Computed values

When ZrTiO4 (Cmmm) (-2.4% biaxial strain in the (100) plane, other dimensions held) is calculated with DFT (PBEsol), the calculated VBM–CBM gap is 2.2 eV. Measurements on unstrained ZrTiO4 (alloy, Pbcn) find a band gap of 3.65 eV (diffuse reflectance at room temperature).
We ran DFT (PBEsol) on dicesium trisulfide (Cs2S3) (Cmc21, orthorhombic) and found that its electron effective mass m* is 0.65 m₀.
When NbHfSr2O6 (P4/mmm, tetragonal) is calculated with SevenNet-0 (machine-learned potential), the second-order elastic constant C44 is 54.37 GPa, the Poisson's ratio from the Hill-averaged bulk and shear moduli is 0.305, the speed of sound (longitudinal, polycrystalline) is 6.309 km/s, the vt (polycrystal) is 3.340 km/s and the Debye temperature from elastic wave velocities is 461.5 K.
We ran LAK on zincblende gallium(III) arsenide (F-43m, cubic) and found that its E_f is -0.5 eV per atom. In experiments on it, the formation enthalpy is -17 kcal/mol (298 K).
When Cs2Ba3Sr3 (R3m) is calculated with AM05, the E_f is 0.1 eV per atom.
We ran DFT (PBEsol) on MgSnS2 (P4mm, tetragonal) and found that its directional harmonic mean hole mass ⟨1/mh*⟩⁻¹ is 0.713 m₀.
We ran MACE-MPA-0 (machine-learned potential) on Y3AlO6 (R3) and found that its E_f is -3.5 eV per atom.
When Al6N5P (Cm, monoclinic) is calculated with MACE-MPA-0 (machine-learned potential), the V/N is 12 A^3/atom.
We ran DFT (PBEsol) on HfWSi4 (Amm2) (remark: doubtful: it includes the strain energy of another functional's geometry) and found that its E_f is -0.3 eV per atom.
We ran DFT (PBE) on Sc2Ni2SnSe (R3m) (remark: doubtful: it includes the strain energy of another functional's geometry) and found that its E_f is -0.7 eV per atom.
When FeMnF4 (P-4m2, tetragonal) is calculated with PBE+U, the calculated band gap on the k-point mesh, which may exceed the true gap (0 if below 0.1 eV) is 3.23 eV.
We ran PBE+D3(BJ) on Ag7LiO4 (C2/m, monoclinic) and found that its electron effective mass m* is 1.30 m₀.
We ran DFT (r2SCAN) on RuLaCa2O6 (R-3, rhombohedral) (cell parameters taken from Ba2LaRuO6) and found that its largest atomic spin magnetic moment is 1.712 μB.
We ran MACE-MPA-0+D3(BJ) (machine-learned potential) on T2-Al2MgC2 (+1.2% (0001) biaxial strain) and found that its strain-induced change in total energy is 4.102 meV atom⁻¹ and its average of the two in-plane principal stresses (tension taken as positive) is 4.708 GPa.
When SnLiSr (P63/mmc, hexagonal) (+1.5% (0001) biaxial strain) is calculated with MACE-MPA-0 (machine-learned potential), the strain-induced change in total energy is 2.967 meV atom⁻¹ and the average of the two in-plane principal stresses (tension taken as positive) is 1.072 GPa.
We ran optB88-vdW on WSTe (R3m, rhombohedral) (+1% (0001) biaxial strain) (remark: without LO-TO splitting) and found that its highest optical phonon frequency at Γ is 376 cm⁻¹.
We ran DFT (r2SCAN) on KRb2AsF6 (Fm-3m, cubic) (+1.5% [001]/[110] shear strain) (remark: doubtful) and found that its directional harmonic mean hole mass ⟨1/mh*⟩⁻¹ is 2.049 m₀.
We ran SCAN on β-tin-type InSb (I-4m2) and found that its N(EF) is 0.399 states/eV per atom and its mean Fermi velocity ⟨vF⟩ is 12.53 10⁵ m/s.
We ran DFT-LDA on a sheet of GeSe (+1.5% biaxial strain in its plane) and found that its strain-induced change in total energy is 3.893 meV atom⁻¹ and its mean in-plane stress (σxx + σyy)/2 (negative in compression) is 1.032 N/m.
When TaHfS3Se (P3m1, trigonal) is calculated with PBE+D3(BJ), the E_f is -1.3 eV per atom.
We ran DFT (r2SCAN) on PbBi2RuO6 (Pmm2) (at 8 GPa) and found that its V/N is 14 A^3/atom.
When NbBiSe4 (P-6m2, hexagonal) is calculated with SCAN (remark: doubtful: it includes the strain energy of another functional's geometry), the E_f is -0.3 eV per atom.
We ran DFT (PBEsol) on Bi2FeS4 (Pnma, orthorhombic) (P = 3 GPa) (remark: doubtful: the gap is so narrow that the bands may be crossed or inverted) and found that its calculated Eg^dir is 0.244 eV.
When Al3Sc2YN6 (C2/m, monoclinic) (-1% (001) biaxial strain) is calculated with DFT (PBEsol), the electron effective mass m* is 0.34 m₀.